crystal & space group & case & functional & remark & result & experimental value \\
\hline
tetragonal In$_3$AsP$_2$ (110) surface & P4mm & 8.5 Å film & DFT-PBE & - & density of states at the Fermi level 0.382 states/eV per atom & - \\
orthorhombic BaSi (barium monosilicide) & Cmcm & (001) slab, 10.2 Å film & rSCAN & - & density of states at the Fermi level 0.520 states/eV per atom & - \\
rhombohedral MgPb (10$\bar{1}$0) surface & R$\bar{3}$m & 9.3 Å film & DFT-PBE & doubtful & density of states at the Fermi level 0.390 states/eV per atom & - \\
trigonal CdSiS$_3$ & P3m1 & two-dimensional (2D) nanosheet, 1 layer & r2SCAN+D3(BJ) & - & density of states at the Fermi level 0.311 states/eV per atom & - \\
tetragonal Zr$_2$CN (110) surface & P4/mmm & 13.8 Å film & DFT-PBE & - & density of states at the Fermi level 0.254 states/eV per atom & - \\
FeB-type titanium monosilicide & - & - & DFT-r2SCAN & - & density of states at the Fermi level 0.229 states/eV per atom & - \\
orthorhombic CoB (cobalt monoboride) & Pnma & (001) slab, 7.8 Å film & DFT-PBE & - & density of states at the Fermi level 0.621 states/eV per atom & - \\
monoclinic TiSnSe$_4$ & P2/m & - & PBE+D3(BJ) & - & density of states at the Fermi level 0.285 states/eV per atom & - \\
orthorhombic TiSi$_2$ (titanium disilicide) & Immm & (010) slab, 11.9 Å film & DFT-PBEsol & - & density of states at the Fermi level 0.453 states/eV per atom & - \\
trigonal HfSeTe & P3m1 & two-dimensional (2D) nanosheet, 2 layers & PBE+D3(BJ) & - & density of states at the Fermi level 0.249 states/eV per atom & - \\
orthorhombic TaTiSi$_2$ & Pmc2$_1$ & - & DFT-PBE & doubtful & density of states at the Fermi level 0.458 states/eV per atom & - \\
Co & Fm-3m & - & WC & - & density of states at the Fermi level 1.178 states/eV per atom; ⟨v$_F$⟩ 3.774 10⁵ m/s; spin polarisation near the Fermi level -74.84 %; maximum spin magnetic moment on a single atom 1.666 Bohr magnetons & Co (cubic close-packed (fcc), nanocrystalline, Fm-3m): ordered moment 1.8 μB (film, 21.6 nm, for Co, 300 K, SQUID magnetometry) \\
rhombohedral ScSbSTe$_2$ & R3m & - & DFT (LDA) & - & density of states at the Fermi level 0.009 states/eV per atom & - \\
PbSi9 & R3m & (11-20) surface, 4.0 Å film & DFT (LDA) & - & density of states at the Fermi level 0.228 states/eV per atom & - \\
bcc wolfram (111) surface & - & 21.1 Å film & RPBE & - & density of states at the Fermi level 0.385 states/eV per atom & - \\
stage-2 lithiated graphite (LiC$_{12}$) & - & two-dimensional (2D) nanosheet, 2 layers & PBE+D3(BJ) & - & density of states at the Fermi level 0.135 states/eV per atom & - \\
In (indium metal) & - & slab cut parallel to the (111) plane, about 9 Å thick, with Sb for the outermost In & DFT-PBEsol & doubtful & density of states at the Fermi level 0.391 states/eV per atom & - \\
orthorhombic Mn$_2$GaAl (110) surface & Pmmm & 13.0 Å film & DFT-PBE & doubtful & density of states at the Fermi level 0.656 states/eV per atom; spin polarisation near the Fermi level -49.11 % & - \\
tetragonal La$_3$PTe$_2$ (110) surface & I4/mmm & 12.7 Å film & PBE+D3 & doubtful & density of states at the Fermi level 0.344 states/eV per atom & - \\
orthorhombic AuCuAl$_4$ (110) surface & Cmme & 6.6 Å film & DFT (LDA) & doubtful & density of states at the Fermi level 0.287 states/eV per atom & - \\
W2Re & Fmmm & (001) surface, 13.2 Å film & revPBE & - & density of states at the Fermi level 0.880 states/eV per atom & - \\
MgTiAgTl & - & slab cut parallel to the (110) plane, about 10 Å thick, with Pb for the outermost Tl & optB88-vdW & doubtful & density of states at the Fermi level 0.768 states/eV per atom & - \\
Rh & Fm-3m & - & DFT-PBE & - & density of states at the Fermi level 1.361 states/eV per atom; ⟨v$_F$⟩ 5.900 10⁵ m/s & - \\
orthorhombic Ta$_2$NbGe$_6$ (001) surface & C222 & 13.5 Å film & PW91 & - & density of states at the Fermi level 0.707 states/eV per atom & - \\